Computed values

Mg5CdPt4Au2 (I4/mmm), at 10 GPa by HSEsol -> D(E) averaged from about 0.4 eV below to about 0.4 eV above EF 0.192 states/eV per atom
tetragonal RhTaNb₂ (P4/mmm, No. 123) by LAK -> calculated VBM–CBM gap 0.00 eV
Fr2TlInCl6 (Fm-3m) by PBEsol+D3(BJ)-ATM+SOC -> compression modulus 25 GPa
orthorhombic Pb₂CGe (Fmm2, No. 42) by r2SCAN meta-GGA -> crystal density 7.499 g/cm³, average nearest-neighbour interatomic distance 2.151 Å, cell length a 3.218 Å, b lattice parameter 13.97 Å, unit-cell parameter c 9.830 Å, average distance from the Pb site to its first coordination shell 2.374 Å
rhombohedral CdRuSrH₆ (R3m, No. 160) by r2SCAN+D3(BJ)+SOC -> enthalpy of formation -0.37 eV per atom
Zn2GaNO2 (Cmc21) by r2SCAN meta-GGA (remark: without LO-TO splitting) -> highest phonon wavenumber at q = 0 (without LO–TO splitting) 721 1/cm
monoclinic PtTa₅ (C2/m, No. 12) by EAM (force field) -> frequency of the lowest Γ-point optical mode (negative values denote imaginary frequencies) 68.79 1/cm
InGa2AlSb4 (R3m) by vdW-DF3-opt1 -> volume 30.3 Å³ per atom
Y2ZrN3 (P-3m1), at 8 GPa by HSE12s -> D(E) averaged from about 0.2 eV below to about 0.2 eV above EF 0.159 states/eV per atom
tetragonal Rb₃FrTe₂ (P4̄m2, No. 115) by PET-MAD-S 1.6 (machine-learned potential) -> volume 54.2 Å³ per atom
tetragonal CuV (P4/mmm, No. 123), same cell size and shape as VPt by r2SCAN meta-GGA -> average nearest-neighbour interatomic distance 2.683 Å, mean Cu-site bond distance (CN = 12) 2.706 Å
monoclinic Cd₃BeSeTe₃ (Cm, No. 8) by r2SCAN meta-GGA -> volume 30.2 Å³ per atom
NbW3Al4 (Pm) by GGA-PBEsol (remark: without LO-TO splitting) -> highest phonon wavenumber at q = 0 (without LO–TO splitting) 349 1/cm
rhombohedral ScAs₃Se₆ (R3m, No. 160) by evGW0@r2SCAN -> calculated lowest direct bandgap 1.080 eV
SrLaAu2P2 (P-3m1) by vdW-DF-cx -> D(E) averaged from about 0.2 eV below to about 0.2 eV above EF 0.362 states/eV per atom
MgHgZn2S4 (P3m1) by r2SCAN meta-GGA -> enthalpy of formation -0.94 eV per atom
trigonal InAl₃P₃Bi (P3m1, No. 156) by GGA-PBEsol -> D(E) averaged from about 0.2 eV below to about 0.2 eV above EF 0.115 states/eV per atom, GH 28.15 GPa, Young's modulus (Voigt–Reuss–Hill average) 73.89 GPa, elastic stiffness coefficient c11 102.8 GPa, elastic stiffness coefficient c12 52.62 GPa, elastic stiffness coefficient c13 37.57 GPa
Ti (P6/mmm), +0.75% uniaxial strain along [0001] by r2SCAN meta-GGA -> volume 17.1 Å³ per atom; vs experimental value: unstrained Ti (P63/mmc): volume 17.66 Å³/atom (diffraction)
monoclinic Al₃CuIrAg (P2/m, No. 10), same cell size and shape as RuIrCuAl₃ by PBEsol+SOC -> D(E) averaged from about 0.2 eV below to about 0.2 eV above EF 0.352 states/eV per atom
rhombohedral GaIn₃Se₂S₂ (R3m, No. 160) by rev-vdW-DF2 -> volume 26.9 Å³ per atom
monoclinic NbTa₂GeSi₅ (C2, No. 5) by GGA-PBEsol -> D(E) averaged from about 0.2 eV below to about 0.2 eV above EF 0.376 states/eV per atom, GH 145.8 GPa, Young's modulus (Voigt–Reuss–Hill average) 347.9 GPa, νH 0.193, longitudinal sound velocity vl (polycrystalline) 6.731 km/s, S-wave velocity of the polycrystalline material 4.152 km/s
rhombohedral RhNb₄ (R3̄m, No. 166) by GGA-PBEsol -> elastic stiffness coefficient c33 307.0 GPa, elastic stiffness coefficient c44 82.08 GPa, isotropically averaged Drude plasma energy 5.134 eV, intraband plasma energy for polarisation parallel to the basal plane 4.938 eV, ⟨ρλ⟩ (orientational average) 9.136 10⁻¹⁶ Ω m², in-plane ρλ product 9.489 10⁻¹⁶ Ω m²
tetragonal CuRh₂Si₂ (P4/mbm, No. 127) by r2SCAN+rVV10 -> enthalpy of formation -0.57 eV per atom
rhombohedral Zn₅CdCuSe₇ (R3m, No. 160) by GGA-PBEsol -> D(E) averaged from about 0.4 eV below to about 0.4 eV above EF 0.229 states/eV per atom
PtAu2 (C2/m), +2.4% uniaxial strain along [100] by HSEsol (remark: doubtful) -> ΔE vs. the undeformed cell 1.970 meV per atom
tetragonal ZnCu₂Br₄ (P4̄2m, No. 111), at a pressure of 3 GPa by r2SCAN meta-GGA -> frequency of the lowest Γ-point optical mode (negative values denote imaginary frequencies) 43.14 1/cm
rhombohedral Sn₂AsS (R3̄m, No. 166) by WC (remark: doubtful) -> Fermi velocity averaged over the Fermi surface 6.736 10⁵ m/s
hexagonal InAu₃Sb (P6̄m2, No. 187) by GGA-PBEsol -> D(E) averaged from about 0.2 eV below to about 0.2 eV above EF 0.497 states/eV per atom, elastic stiffness coefficient c11 102.0 GPa, elastic stiffness coefficient c12 113.5 GPa, elastic stiffness coefficient c13 74.84 GPa, elastic stiffness coefficient c33 140.5 GPa, elastic stiffness coefficient c44 -3.22 GPa
tetragonal HgTiHf (P4/nmm, No. 129), same cell size and shape as HfTiAg by PET-OMAD-S (machine-learned potential) -> frequency of the lowest Γ-point optical mode (negative values denote imaginary frequencies) 68.58 1/cm
cubic AlCaF₆ (Fm3̄m, No. 225), uniaxial strain ε = +0.75% along [111] by r2SCAN meta-GGA -> volume 16.4 Å³ per atom
orthorhombic Au₂PtCuLa₂Ge₄ (C222, No. 21) by r2SCAN meta-GGA -> volume 19.9 Å³ per atom
TaVWRu (P4mm), -1.5% uniaxial strain along [110] by MS0 -> D(E) averaged from about 0.2 eV below to about 0.2 eV above EF 0.388 states/eV per atom, Fermi velocity averaged over the Fermi surface 3.770 10⁵ m/s, ΔE vs. the undeformed cell 3.217 meV per atom, σ (uniaxial, tension positive) -4.557 GPa